Compound	Space group	Case	observed	Method	Remark	Result
inverse spinel NFO	Imma	Cu dopant on a Ni site (CuNi), 1 of 4 replaced	-	r²SCAN	doubtful	calculated largest gap near EF 0.230 eV; calculated HOMO-LUMO energy gap ΔEHL 0.230 eV
Ti5W3C4	R3m	vanadium dopant on a W site (site 3 of 3), 1 of 12 replaced	-	r2SCAN+D3(BJ)-ATM	-	mean density of states in a window of roughly ±0.4 eV centred on EF 0.660 states/eV per atom
lithium orthoantimonate (Li3SbO4)	P2/c	-	volume 9.49 Å³/atom (293 K, diffraction)	GGA-PBEsol	-	mean atomic volume 9.5 Å3/atom
SrLaCuSe3	P21/m	(0 1 0) facet, 10.3 Å thin film	-	SG4	-	IP 4.68 eV
Hf2MoPtSi2	Pmc21	(110) surface, 10.1 Å film	-	GGA-PBEsol	-	calculated E_gap 0.00 eV
AgCu4In	F-43m	-	-	GGA-PBEsol	-	mean density of states in a window of roughly ±0.4 eV centred on EF 0.348 states/eV per atom
Sc2PdCuAl4	Amm2	-	-	vdW-DF3-opt1	-	mean density of states in a window of roughly ±0.4 eV centred on EF 0.379 states/eV per atom
TaWMo2P4	P3m1	-	-	PET-OMat-S (machine-learned potential)	without LO-TO splitting	highest-frequency Γ mode without LO–TO splitting 447 cm⁻¹
K2CuVSe4	Fddd	(100) surface, 6.9 Å film	-	r2SCAN+rVV10	doubtful: it includes the strain energy of another functional's geometry	specific surface energy 0.87 J m-2
Nb4Mo	I4/m	-	-	SevenNet-l3i5 (machine-learned potential)	-	mean atomic volume 17.9 Å3/atom
HfCoZn	P21/m	-	-	r²SCAN	-	length of lattice vector a 3.982 Å; lattice parameter b 5.028 Å; unit-cell edge length c 4.847 Å; crystal density 11.36 g/cc; nearest-neighbor distance averaged over all atoms 2.547 Å; average distance between Hf and its 15 nearest neighbours 2.948 Å
TaIr	I41/amd	Ti substituting for Ta, 1 in 18	-	GGA-PBEsol	-	mean density of states in a window of roughly ±0.4 eV centred on EF 0.594 states/eV per atom
Ni5Zn2As	I4/mmm	-	-	HSE12s	-	mean density of states in a window of roughly ±0.2 eV centred on EF 0.361 states/eV per atom
Mg2Ir5ZnB2	P4/mbm	-	-	GGA-PBEsol	doubtful	mean density of states in a window of roughly ±0.4 eV centred on EF 0.388 states/eV per atom
vanadium digermanide (VGe2)	I4/mmm	-	-	v2-sregTM	-	mean density of states in a window of roughly ±0.4 eV centred on EF 0.475 states/eV per atom
Hf2Nb3C5	C2/m	Mo dopant on a Nb site (MoNb) (site 1 of 2), 1 of 9 replaced	-	r2SCAN+SOC	doubtful: it includes the strain energy of another functional's geometry	substitutional energy 1.40 eV